{"formula": "ScTaO4", "sg": "Pc, #7", "case": "at p = 3 GPa", "xc": "PBE0", "theoretical direct band gap [eV]": 5.474}
{"formula": "GeSi2O6", "sg": "C2, #5", "xc": "mBJ", "theoretical direct band gap [eV]": 7.024}
{"formula": "HfZrO4", "sg": "Pmmn, #59", "xc": "DFT (PBEsol)", "theoretical direct band gap [eV]": 4.086}
{"formula": "Ta3VO10", "sg": "Pm", "case": "at 10 GPa", "xc": "DFT (PBEsol)", "theoretical direct band gap [eV]": 1.756}
{"formula": "AlOCl", "sg": "Pmmn, #59", "case": "+2% uniaxial deformation along [100]", "xc": "GW (G0W0 from PBE)", "theoretical direct band gap [eV]": 8.562}
{"formula": "HfSnO4", "sg": "P-4m2, #115", "xc": "HSE06 hybrid DFT", "theoretical direct band gap [eV]": 3.393}
{"formula": "Cd2ZnSe3", "sg": "I-4m2, #119", "observed": "Cd2ZnSe3 (alloy, P63mc): band gap = 1.99 eV (295 K, photoluminescence)", "xc": "PBE0@PBE", "theoretical direct band gap [eV]": 2.155}
{"formula": "Ba2SrCaTi4O12", "sg": "I4/mmm, #139", "case": "(110) biaxial strain, ε = +2%", "xc": "DFT (PBE)", "theoretical direct band gap [eV]": 1.828}
{"formula": "HfOS", "sg": "P213, #198", "xc": "PBE0@PBE", "theoretical direct band gap [eV]": 5.578}
{"formula": "ZnSn2GeO4", "sg": "Cm", "case": "+2.4% biaxial strain in the (100) plane, other dimensions held", "xc": "HSE06@PBE", "theoretical direct band gap [eV]": 2.515}
{"formula": "ZrSiC2", "sg": "P63mc, #186", "case": "-2.25% uniaxial deformation along [0001]", "xc": "LDA (VWN)", "theoretical direct band gap [eV]": 0.896}
{"formula": "LiAgF2", "sg": "Pmn21, #31", "xc": "r2SCAN meta-GGA", "theoretical direct band gap [eV]": 2.106}
{"formula": "Ca2SbTaO6", "sg": "I4/m, #87", "case": "at p = 6 GPa", "xc": "HSE03", "theoretical direct band gap [eV]": 2.240}
{"formula": "2H-SiC", "observed": "SiC (cubic, F-43m): smallest direct gap = 6.0 eV (300 K)", "xc": "HSE06@PBE", "theoretical direct band gap [eV]": 5.078}
{"formula": "hexagonal La2O3", "sg": "P-3m1", "case": "-3% biaxial strain in the (0001) plane", "observed": "La2O3 (C-form, Ia-3): optical gap = 5.6 eV (film, onset of strong absorption, UV absorption edge)", "xc": "HSE06@PBE", "theoretical direct band gap [eV]": 5.810}
{"formula": "YGaAl2N4", "sg": "P-42m, #111", "case": "shear strain of +3.6% between the [110] and [001] directions", "xc": "HSE06@PBE", "theoretical direct band gap [eV]": 3.728}
{"formula": "MgZnIn4O8", "sg": "F-43m", "xc": "HSE06@PBE", "theoretical direct band gap [eV]": 3.142}
{"formula": "marcasite FeS2", "xc": "HSE06 hybrid DFT", "theoretical direct band gap [eV]": 2.757}
{"formula": "Pb2BiNbO6", "sg": "I4/m, #87", "xc": "HSE06@PBE", "theoretical direct band gap [eV]": 2.792}
{"formula": "MgSn3O4", "case": "sheet", "xc": "HSE06@PBE", "theoretical direct band gap [eV]": 3.560}
{"formula": "Sr3GeS", "sg": "P3m1, #156", "case": "(0001)-plane biaxial strain: +3%, cell clamped out of plane", "xc": "DFT-LDA", "remark": "doubtful: the gap is so narrow that the bands may be crossed or inverted", "theoretical direct band gap [eV]": 0.628}
{"formula": "6R-PbI2", "sg": "R-3m", "observed": "PbI2 (P-3m1): band gap = 2.6 eV (300 K)", "xc": "DFT-LDA", "theoretical direct band gap [eV]": 1.930}
{"formula": "Sb2Se3", "sg": "Pnma, #62", "observed": "smallest direct gap = 1.22 eV", "xc": "HSE06@PBE", "theoretical direct band gap [eV]": 1.238}
{"formula": "W3MoS12", "sg": "P4, #75", "xc": "r2SCAN meta-GGA", "theoretical direct band gap [eV]": 1.099}
{"formula": "SnSi4Ge5", "sg": "Cm, #8", "xc": "r2SCAN meta-GGA", "theoretical direct band gap [eV]": 0.814}
{"formula": "Th2S3-type Ti2O3", "case": "(001) biaxial strain, ε = +3%", "xc": "DFT (PBE)", "remark": "doubtful: the gap is so narrow that the bands may be crossed or inverted", "theoretical direct band gap [eV]": 0.212}
{"formula": "Sn2GeSiO8", "sg": "Cmmm, #65", "case": "(001) biaxial strain, ε = +4.5%", "xc": "DFT (PBEsol)", "theoretical direct band gap [eV]": 0.683}
{"formula": "Li8PbO6", "sg": "R-3, #148", "xc": "DFT (PBEsol)", "theoretical direct band gap [eV]": 2.379}
{"formula": "MgCuP", "sg": "Pnma, #62", "case": "(100) biaxial strain, ε = +1%", "xc": "HSE06 hybrid DFT", "theoretical direct band gap [eV]": 1.463}
{"formula": "In2Ga3N5", "sg": "R3m, #160", "case": "(0001) biaxial strain, ε = -1%", "observed": "In2Ga3N5 (alloy, P63mc): band gap = 2.05 eV (film, optical transmission)", "xc": "DFT (PBEsol)", "remark": "doubtful: the gap is so narrow that the bands may be crossed or inverted", "theoretical direct band gap [eV]": 0.144}
{"formula": "Ge4S2SeTe", "sg": "Pm, #6", "xc": "revTPSS", "theoretical direct band gap [eV]": 0.908}
{"formula": "ZrSi4GeN8", "sg": "I-4, #82", "case": "(001) biaxial strain, ε = -1.6%", "xc": "r2SCAN meta-GGA", "theoretical direct band gap [eV]": 3.061}